* Ba<sub>7</sub>Co<sub>3</sub>FeLaMo<sub>4</sub>O<sub>24</sub> in No. 160: r²SCAN E<sub>form</sub> -2.56 eV per atom
* As<sub>2</sub>Sc<sub>5</sub> in No. 63: r²SCAN (remark: the magnetic order is undecided) site magnetic moment (max.) 0.26 μ_B, spontaneous magnetization 0.00 T, abs((N_↑ − N_↓)/(N_↑ + N_↓)) at E<sub>F</sub> 3 %, energy gain of the FM state over the most stable alternative spin configuration 1 meV per magnetic atom
* AlMg<sub>2</sub>NbO<sub>6</sub> in No. 146, V<sub>O</sub><sup>×</sup>: LDA vacancy-induced change in total magnetic moment 0.00 μ_B
* (210) Al<sub>2</sub>In<sub>2</sub>NiPd<sub>7</sub> surface in No. 6: RPBE (remark: on the Pd3Al2 side of (210), C next to Ni, O to Al and Pd) transition-state energy E<sub>TS</sub> for dissociative adsorption of CO<sub>2</sub> with the RPBE functional 0.50 eV
* B<sub>6</sub>Re<sub>5</sub> in No. 65: r²SCAN modulus of rigidity (G) 112 GPa, modulus of elasticity 305 GPa
* ilmenite sodium antimonate in No. 148: rev-vdW-DF2 E<sub>form</sub> -1.70 eV per atom
* KTh2Ga2Ge2N2 in R-3m: r2SCAN+rVV10 (remark: the magnetic order is undecided) net magnetization 0.04 μB/atom
* CsNaO<sub>16</sub>Sr<sub>12</sub>Tl<sub>6</sub> in No. 156: r2SCAN+rVV10 theoretical VBM–CBM gap 2.37 eV
* Ag<sub>31</sub>S<sub>16</sub>Tl in No. 44: a learned potential, harmonic, on a structure that the potential relaxed and DFT didn't frequency of the softest zone-centre optic mode with a machine-learning interatomic potential (negative when imaginary) -16 cm^-1, ML-potential frequency of the top Gamma-point phonon excluding the LO shift 338 cm^-1, lowest vibrational wavenumber among modes that double the unit cell (machine-learned force field, negative when imaginary) -14 cm^-1, most negative phonon frequency (MLIP, 0 if no imaginary modes) -16 cm^-1, MLIP maximum phonon frequency 340 cm^-1
* (110) Ga<sub>2</sub>NV<sub>3</sub> surface in No. 213: r²SCAN E<sub>vac</sub> − E<sub>F</sub> 4.39 eV
* (101) Cs<sub>3</sub>HgInS<sub>3</sub>Te surface in No. 14: r²SCAN surface formation energy 0.17 J/m²
* O<sub>48</sub>Pb<sub>15</sub>PoZr<sub>16</sub> in No. 8: r²SCAN crystal density 7.97 g/cm^3, decomposition energy (negative if stable) 56 meV per atom, E<sub>coh</sub> 6.08 eV per atom
* iron diantimonide (FeSb<sub>2</sub>) in No. 140: r²SCAN bulk modulus 79 GPa [experiment: FeSb2 (orthorhombic marcasite-type, Pnnm): bulk modulus 84 GPa (high-pressure compression experiment)]
* (001) Pt<sub>2</sub>Ru<sub>3</sub> surface in No. 129: r²SCAN r2SCAN molecular adsorption energy of H<sub>2</sub>O -0.30 eV
* Cu<sub>2</sub>Se<sub>3</sub>SrZn in No. 62: r²SCAN crystal density 5.67 g/cm^3, decomposition energy (negative if stable) 109 meV per atom, E<sub>coh</sub> 3.54 eV per atom
* LaMgO<sub>6</sub>SrTa in No. 4: r2SCAN+U, scaled to measurement r²SCAN+U emission energy E<sub>em</sub> of Mn²⁺ 1.60 eV